First-principles data

According to PBEsol, Ca2AgInS4 in Cm has an aggregate shear-wave velocity VS of 1.735 km/s and a Debye temperature derived from elastic moduli of 195.0 K.
According to PBEsol, Si2 Ta1 V1 in P2/m, No. 10 has an aggregate shear-wave velocity VS of 3.029 km/s and a Debye temperature derived from elastic moduli of 418.1 K.
According to PET-OMat-S+D3(BJ) (machine-learned potential), K2Ca2IBr5 in Amm2 has an aggregate shear-wave velocity VS of 1.463 km/s and a Debye temperature derived from elastic moduli of 152.6 K.
At the PET-OMAD-S (machine-learned potential) level, N1 Ni2 O1 Zr6 in C2/m, No. 12 shows an aggregate shear-wave velocity VS of 3.132 km/s and a Debye temperature derived from elastic moduli of 415.8 K.
At the MACE-MPA-0 (machine-learned potential) level, Y2SiGeO7 in P21/m shows an aggregate shear-wave velocity VS of 3.534 km/s and a Debye temperature derived from elastic moduli of 489.0 K.
According to r²SCAN, As3 Ga4 P1 in Pm, No. 6 has an aggregate shear-wave velocity VS of 3.140 km/s and a Debye temperature derived from elastic moduli of 369.2 K.
At the PET-MAD-S 1.6 (machine-learned potential) level, As1 Cd4 I2 Sb1 in I-4, No. 82 shows an aggregate shear-wave velocity VS of 1.258 km/s and a Debye temperature derived from elastic moduli of 127.7 K.
According to SevenNet-0 (machine-learned potential), GdYO2F2 in C2/m has an aggregate shear-wave velocity VS of 2.960 km/s and a Debye temperature derived from elastic moduli of 409.8 K.
At the MACE-MPA-0 (machine-learned potential) level, Ni3RhAl6 in Amm2 shows an aggregate shear-wave velocity VS of 2.637 km/s and a Debye temperature derived from elastic moduli of 377.1 K.
According to r²SCAN, GeSi5 in Cmc21 has an aggregate shear-wave velocity VS of 4.399 km/s and a Debye temperature derived from elastic moduli of 518.0 K.
According to r²SCAN, IrRh2Zn in Cmmm has an aggregate shear-wave velocity VS of 2.904 km/s and a Debye temperature derived from elastic moduli of 403.2 K.
At the r²SCAN level, Ge2 O8 Si1 Sn1 in Cmmm, No. 65 shows an aggregate shear-wave velocity VS of 4.907 km/s and a Debye temperature derived from elastic moduli of 763.7 K.
In experiments on Mo1 P1 (hexagonal WC-type, P-6m2), the Debye temperature is 573 K (single crystal, calorimetric, specific heat). At the PBEsol level, Mo1 P1 in Pnma, No. 62 shows an aggregate shear-wave velocity VS of 4.102 km/s and a Debye temperature derived from elastic moduli of 561.0 K.
At the PBEsol level, Hf4Ge4SeS3 in I4mm shows an aggregate shear-wave velocity VS of 3.047 km/s and a Debye temperature derived from elastic moduli of 388.6 K.
According to PBEsol, Sc2SnSiO7 in Cm has an aggregate shear-wave velocity VS of 3.489 km/s and a Debye temperature derived from elastic moduli of 497.0 K.
At the PBEsol level, Al3 O6 P2 Sc3 in C2/m, No. 12 shows an aggregate shear-wave velocity VS of 4.020 km/s and a Debye temperature derived from elastic moduli of 575.2 K.
According to r²SCAN, RbKTl2Cu4Te4 in C2/m has an aggregate shear-wave velocity VS of 1.736 km/s and a Debye temperature derived from elastic moduli of 187.5 K.
According to PBEsol, Cd2 Mg2 S3 Te1 in Cm, No. 8 has an aggregate shear-wave velocity VS of 2.006 km/s and a Debye temperature derived from elastic moduli of 227.5 K.
According to HSE06, HfCoNiSi2 in I-4m2 has an aggregate shear-wave velocity VS of 3.416 km/s and a Debye temperature derived from elastic moduli of 474.6 K.
According to PBEsol, Al4 As1 P1 Sb2 in I-4, No. 82 has an aggregate shear-wave velocity VS of 3.036 km/s and a Debye temperature derived from elastic moduli of 343.8 K.
At the PET-OMAD-S (machine-learned potential) level, K2 S1 Se1 in P63mc, No. 186 shows an aggregate shear-wave velocity VS of 1.925 km/s and a Debye temperature derived from elastic moduli of 203.1 K.
According to PET-MAD-S 1.6 (machine-learned potential), Br1 F2 I1 Rb2 in Cmcm, No. 63 has an aggregate shear-wave velocity VS of 1.442 km/s and a Debye temperature derived from elastic moduli of 157.8 K.
According to PBEsol, Ga2 S2 Te1 in Cc, No. 9 has an aggregate shear-wave velocity VS of 2.019 km/s and a Debye temperature derived from elastic moduli of 227.4 K.
At the PBEsol level, Li4 Rb4 Se1 Te3 in I4mm, No. 107 shows an aggregate shear-wave velocity VS of 1.756 km/s and a Debye temperature derived from elastic moduli of 186.9 K.